Calculated properties

PdTi8Ge4Te8 (R-3m); r2SCAN; cell volume per atom: 22.4 Å3/atom
α-LiAlO2; r2SCAN; cell volume per atom: 8.0 Å3/atom [lab value: LiAlO2 (P41212): volume 10.52 Å³/atom (diffraction)]
Ni2InSn2Sb (R-3m); PBEsol; cell volume per atom: 19.8 Å3/atom
orthorhombic perovskite NaTaO3 (Pnma); r2SCAN; cell volume per atom: 11.7 Å3/atom [lab value: volume 11.74 Å³/atom (diffraction)]
ordered ZnSe0.5S0.5 (P-4m2); r2SCAN+rVV10; cell volume per atom: 20.8 Å3/atom
LaCoO3 (R-3c); r2SCAN; cell volume per atom: 11.0 Å3/atom [lab value: LaCoO3 (Pm-3m): volume 11.15 Å³/atom (diffraction)]
Pr4Sc3Ni3 (P6_3mc); r2SCAN; cell volume per atom: 23.9 Å3/atom
Be2GeSiAs4 (P2221); r2SCAN+rVV10; cell volume per atom: 19.2 Å3/atom
Zn20Si20AsN39 (P1); r2SCAN; cell volume per atom: 10.5 Å3/atom
Ag2BeGa2O5 (R3m); r2SCAN; cell volume per atom: 10.9 Å3/atom
Ba2ZnGa (P21/m); r2SCAN; cell volume per atom: 34.4 Å3/atom
AgTiTe2 (P3m1); r2SCAN; cell volume per atom: 27.1 Å3/atom
fluorite-type MgF2; r2SCAN; cell volume per atom: 9.8 Å3/atom [lab value: MgF2 (P42/mnm): volume 10.73 Å³/atom (diffraction)]
Sr3Pt2O7 (Cmc2_1); r2SCAN; cell volume per atom: 13.4 Å3/atom
Mo4Al3B4 (Immm); r2SCAN; cell volume per atom: 11.4 Å3/atom
Ti4Ta2PbC4Sb3 (P-3m1); PBEsol; cell volume per atom: 17.0 Å3/atom